Computed values

PBE+D3(BJ) run on GaAl3N4 [Pm], -3% uniaxial strain along [100], other dimensions held finished: calculated band gap = 3.55 eV; vs lab value: Al0.75Ga0.25N (alloy, wurtzite, P63mc): band gap = 5.25 eV (film, 300 K, deep-UV photoluminescence)